{"formula": "Ga2Te5", "sg": "I4/m", "xc": "HSE06 hybrid DFT", "calculated widest DOS gap near the Fermi level EF [eV]": 1.627, "calculated electronic gap between occupied and empty levels [eV]": 1.627, "measured": "Ga2Te5 (I4/m): smallest direct gap 1.36 eV (film, optical absorption corrected for scattering)"}
{"formula": "InGa₃Al₄As₈", "sg": "C2", "case": "neutral antisite Al on the Ga sublattice (Al_Ga) (site 1 of 2), supercell of 32 atoms", "xc": "evGW@r2SCAN", "calculated widest DOS gap near the Fermi level EF [eV]": 1.628, "calculated electronic gap between occupied and empty levels [eV]": 1.628}